DFT results

[r2SCAN+rVV10] Cs4Pb3Ge (space group P-43n): bulk modulus = 12 GPa
[DFT-r2SCAN] BaSbO3 (10-11) surface (space group R-3): surface energy = 0.34 J/m²
[DFT-r2SCAN] YSbO4 (space group C2/c): density = 6.12 g/cm³, energy above competing phases = 47 meV/atom, cohesive energy = 5.59 eV/atom
[phonons alone in r2SCAN, at 300 K] CaYSe2 (space group P4/mmm): mean free path of electrons at 300 K in r2SCAN, with any correction for spin-orbit coupling = 8.2 nm, phonon-limited resistivity at 300 K = 24.96 μΩ cm
[DFT-HSE06] SrNd2Te4 (space group P2/m) (remark: 4f levels left out): theoretical band gap = 1.24 eV
[r2SCAN+rVV10] Cs4HgCdSn2 (001) surface (space group P-1): surface energy = 0.20 J/m²
[r2SCAN, harmonic] wurtzite GaP (space group P63mc): lowest optical phonon at Γ (negative if imaginary) by r2SCAN = 82 cm⁻¹, highest phonon at Γ without the LO shift by r2SCAN = 375 cm⁻¹, lowest phonon among the waves that double the cell (negative if imaginary) by r2SCAN = 69 cm⁻¹, most imaginary phonon (negative, or 0 if there is none) by r2SCAN = 0 cm⁻¹, top of the phonon spectrum by r2SCAN = 396 cm⁻¹, mean phonon frequency by r2SCAN = 251 cm⁻¹ [expt.: GaP (zinc blende, F-43m): highest zone-centre phonon = 367 cm⁻¹ (Raman spectroscopy)]
[r2SCAN+rVV10] Rb12Ag3O5 (space group P321): density = 4.26 g/cm³, energy above competing phases = 66 meV/atom, cohesive energy = 2.46 eV/atom, states at Fermi level = 0.13 per eV per atom
[DFT (LDA)] NdN (space group P63mc) (remark: 4f moments left out): net magnetic moment = 0.00 μB per atom [expt.: NdN (NaCl type, Fm-3m): saturation moment per atom = 1.55 μB (0 K)]
[phonons at Γ and the response to a field (r2SCAN+rVV10)] ScSiSe3 (space group R-3), temperature: 300, bands: hse06, carriers: electrons, doping: 19: static permittivity, as AMSET was given it = 11.6, polar phonon's effective energy = 35 meV
[DFT-r2SCAN] TaMo3 (space group Fm-3m), (331) surface: surface energy = 3.24 J/m²
[DFT-r2SCAN] Ba2MoO5 (space group I4cm) (remark: without LO-TO splitting): highest zone-center phonon frequency = 935 cm⁻¹
[DFT-PBEsol] ThNi2Si2 (space group I4/mmm): density = 8.70 g/cm³, energy above competing phases = 20 meV/atom, states at Fermi level = 0.53 per eV per atom [expt.: density = 8.49 g/cm³ (ThCr2Si2 type, X-ray density, X-ray diffraction)]
[DFT-HSE06] CH2BN (space group Pmm2): theoretical least direct gap = 5.95 eV
[DFT-PBEsol] Ta13Nb2 (310) surface (space group P42/mnm): surface energy = 2.76 J/m²
[r2SCAN with independent particles and HSE06's gap, where absorption reaches 1 per μm] alpha-GaN: photon energy at which absorption reaches 1 per μm = 3.23 eV